orthorhombic magnesium telluride in Pmmn was studied in r²SCAN+rVV10, where its volume equals 35.1 Å³ per atom. Experiment gives MgTe (P63mc) a volume of 32.42 Å³/atom (diffraction).
Within r²SCAN, monoclinic FePd$_{3}$Pt$_{2}$ in P2$_{1}$/m is found to have a volume of 14.7 Å³ per atom.
K5BaH7 in Cmcm was studied in r²SCAN, where its volume equals 22.2 Å³ per atom.
orthorhombic Zr$_{2}$CuGeSi$_{3}$ in Cmcm was studied in r²SCAN, where its volume equals 16.3 Å³ per atom.
monoclinic copper silver selenide in Cm was studied in r²SCAN+rVV10, where its volume equals 20.1 Å³ per atom. As measured, AgCuSe (Pmmn) has a volume of 17.57 Å³/atom (diffraction).
cubic Ba$_{2}$FeZrO$_{6}$ in Fm$\bar{3}$m was studied in r²SCAN+U, where its volume equals 13.6 Å³ per atom.
hexagonal BaGaSn in P$\bar{6}$m2 was studied in r²SCAN, where its volume equals 31.8 Å³ per atom.
Within r²SCAN+rVV10, hexagonal BaCa$_{3}$Se$_{4}$ in P6$_{3}$/mmc is found to have a volume of 28.0 Å³ per atom.
YMn₂Si in R3m was studied in r²SCAN, where its volume equals 18.5 Å³ per atom.
Within r²SCAN, cubic Rb$_{4}$LiCd$_{3}$F$_{12}$ in Im$\bar{3}$m is found to have a volume of 16.2 Å³ per atom.
Within r²SCAN, hexagonal Ag$_{6}$AuSn in P$\bar{6}$m2 is found to have a volume of 18.0 Å³ per atom.
Within r²SCAN+U, cubic Cs$_{2}$PbMnF$_{6}$ in Fm$\bar{3}$m is found to have a volume of 19.0 Å³ per atom.